## TiGe2O6 (C2/c)
GW (G0W0@r²SCAN) results
computed band-gap energy: 5.82 eV

## Cu2SiO3 (Imm2)
GW (G0W0@r²SCAN) results
computed band-gap energy: 2.39 eV

## rhombohedral CuMgIn₄S₈ (R3m, rhombohedral)
HSE06 hybrid DFT results
computed band-gap energy: 0.26 eV

## CaRhF6 (R-3)
GW (G0W0@r²SCAN) results
computed band-gap energy: 2.36 eV

## KAg2SbS4 (I-42m), on the r2SCAN+rVV10 structure
evGW0 results
computed band-gap energy: 1.78 eV

## kesterite-type Cu₂ZnGeS₄, at the r2SCAN geometry
G0W0@PBE results
computed band-gap energy: 1.78 eV
experiment: band gap = 2.25 eV (single crystal, spectroscopic ellipsometry at room temperature)

## orthorhombic Th₂Se₅ (Pbcn, orthorhombic), at the r2SCAN geometry
G0W0@r²SCAN results
computed band-gap energy: 1.46 eV

## monoclinic Zr₃CoP₂ (P2₁/m, monoclinic)
r2SCAN meta-GGA results
computed band-gap energy: 0.00 eV

## tetragonal Cu₂BeSnTe₄ (I4̄, tetragonal)
GW (G0W0@HSE06) results
computed band-gap energy: 1.01 eV

## triclinic AgFeO₄ (P1̄, triclinic)
HSE06 hybrid DFT results
computed band-gap energy: 0.83 eV

## trigonal Rb₃CuHg₂Cl₉ (P3̄m1, trigonal)
HSE06 hybrid DFT results
computed band-gap energy: 1.05 eV

## Ag2HgGeTe4 (I-4)
GW (G0W0@HSE06) results
computed band-gap energy: 0.76 eV

## ZnFe₀.₅Cr₁.₅O₄ (Fd3̄m, cubic), disordered solid solution
HSE06 hybrid DFT results
computed band-gap energy: 3.46 eV

## monoclinic Hg₃VO₂F₆ (C2/m, monoclinic)
r²SCAN+U+rVV10 results
computed band-gap energy: 0.87 eV

## double perovskite La₂MgTiO₆
GW (G0W0@r²SCAN) results
computed band-gap energy: 5.23 eV

## orthorhombic KV₂O₄(IO₃)₃ (Ima2, orthorhombic), at the r2SCAN geometry
evGW0 results
computed band-gap energy: 3.53 eV